DFT results

cubic perovskite CdTiO3 (Pm-3m)
functional: MACE-MPA-0 (machine-learned potential)
average volume per atom: 11.8 Å3/atom
measured: volume 10.55 Å³/atom (diffraction)

ScY6GaN8 (P3m1)
functional: PBEsol
hole effective mass mh* harmonically averaged over directions: 0.306 m₀
median photon energy of the optical transitions: 5.050 eV

TaNbCo4 (P63mc), spins ferromagnetic
functional: WC
magnetic moment: 0.09 μ_B/atom

layered LiTiS2 (P-3m1)
functional: PBEsol
heat of formation: -1.53 eV per atom

C5H10N2O2 (C2/c)
functional: HSE06+D3
crystal density: 1.519 g/cm^3
average nearest-neighbor distance: 1.164 Å
a: 9.741 Å
lattice parameter b: 7.686 Å
lattice constant c: 7.601 Å
β (conventional cell): 90.25 deg

Ge6Si3C (R3m), +2.4% biaxial strain in the (0001) plane
functional: r2SCAN
DOS near EF (about ±0.2 eV): 0.060 states/eV per atom
energy relative to the unstrained structure: 13.69 meV/atom
average in-plane stress (σxx + σyy)/2 (tensile > 0): 4.486 GPa

marcasite FeS2 (Pnnm)
functional: r2SCAN
computed minimum direct energy gap: 1.672 eV

Mg3NbAu4 (P4/mmm), ε_biax = +2% in the (001) plane
functional: HSE06
energy relative to the unstrained structure: 4.712 meV/atom
average in-plane stress (σxx + σyy)/2 (tensile > 0): 2.060 GPa